Computed values

LaSb5O12 (space group R-3m, No. 166), -1.2% (0001) biaxial strain | revPBE | volume: 15 Å³/atom [measured: unstrained LaSb5O12 (R-3m): volume 13.96 Å³/atom (293 K, diffraction)]